Calculations on hexagonal Li3P with PET-OMat-S+D3(BJ) (machine-learned potential) yield a volume of 13.4 Å³/atom. When it is measured, the volume is 14.63 Å³/atom (167 K, diffraction). Calculations on Au (Fm-3m) with WC yield a bulk modulus of 175 GPa. Experiment gives it a bulk modulus of 173.2 GPa (298 K, isothermal). With PBEsol, we obtain for Pd (Fm-3m) a density of states within about 0.2 eV of the Fermi level of 2.239 states/eV per atom and a mean Fermi velocity of 2.812 10⁵ m/s. Calculations on MnTiSr2O6 (P4/mmm) (shear strain of +3% between the [110] and [001] directions) with PBE (remark: not the ground state; doubtful) yield a density of states within about 0.2 eV of the Fermi level of 0.074 states/eV per atom and a spin polarisation near the Fermi level of 94.76 %.